According to DD-PBE0, SrMoO4 (space group I41/amd) has a calculated smallest direct gap of 6.930 eV.

According to r2SCAN meta-GGA, Ga4 Nb1 Zr1 (space group P6/mmm) has a volume of 16.7 Å³/atom.

According to PET-OMat-S (machine-learned potential), Er2 Sb1 Se1 (space group R-3m) has a bulk modulus of 66 GPa.

According to DFT (PBEsol), PbSnO3 (space group R-3) has a volume of 16.5 Å³/atom. In experiments on PbSnO3 (Fd-3m), the volume is 15.39 Å³/atom (diffraction).

At the PET-OMAD-S (machine-learned potential) level, MgPb2Sn2Te5 (space group R3m) shows a shear modulus (Hill average) of 20.24 GPa, a Young's modulus (Hill average) of 52.15 GPa, an elastic constant C11 of 65.28 GPa, an elastic constant C12 of 22.57 GPa, an elastic constant C13 of 34.30 GPa and an elastic constant C33 of 57.10 GPa.

According to r2SCAN meta-GGA, Br6 Ca1 Rh1 (space group R-3) has a density of 4.546 g/cm³, a mean distance to the nearest neighbour of 2.539 Å, a lattice constant a of 6.634 Å, a lattice constant c of 17.90 Å and a mean distance from the Br site to its first shell of neighbours of 2.484 Å.

According to r2SCAN meta-GGA, Au1 Pd4 Sc1 (space group F-43m) (with the lattice vectors of ErAuPd4) has a Poisson's ratio (Hill average) of 0.328, a longitudinal speed of sound in a polycrystal of 4.252 km/s, a transverse speed of sound in a polycrystal of 2.149 km/s and an elastic Debye temperature of 277.5 K.

According to r2SCAN meta-GGA, Ag4 Al3 (space group I4mm) (ε_biax = -1.2% in the (001) plane) has an energy relative to the unstrained cell of 2.201 meV/atom and a mean in-plane stress, positive in tension of -1.903 GPa.

According to DFT (PBEsol), NaCd2InSe4 (space group I-42m) has a bulk modulus of 41 GPa.

According to PET-OMat-S (machine-learned potential), Co3 S2 Sn2 (space group R-3m) ((10-10) biaxial strain, ε_∥ = -1.5%, ε_⊥ = 0) has an energy relative to the unstrained cell of 5.690 meV/atom and a mean in-plane stress, positive in tension of -4.029 GPa.

At the PET-MAD-S 1.6 (machine-learned potential) level, Sc2AlGaN4 (space group Pm) (at 5 GPa) shows a volume of 11.7 Å³/atom.

At the DFT-LDA level, ordered In0.6Al0.4P (space group R3m) shows a calculated band gap of 1.14 eV. As measured, In0.6Al0.4P (alloy, P63mc) has a band gap of 2.23 eV (nanostructure, 300 K, photoluminescence).

According to DFT (PBEsol), scheelite LuNbO4 (space group I41/a) (remark: doubtful) has a mean electron mass of 2.12 m_e.

At the HSE06 hybrid DFT level, Re3Si2Te6 (space group P-31c) shows a calculated band gap of 0.00 eV.

According to GLLB-SC, Mg2CdZnTe4 (space group Cm) (-1.5% uniaxial strain along [001]) has a mean electron mass of 0.18 m_e.

According to PET-MAD-S 1.6 (machine-learned potential), PbHfO3 (lead hafnate) (space group I4/m) (5 GPa) has a volume of 15.3 Å³/atom. In the lab, PbHfO3 (Pbam) at ambient pressure shows a volume of 14.12 Å³/atom (diffraction).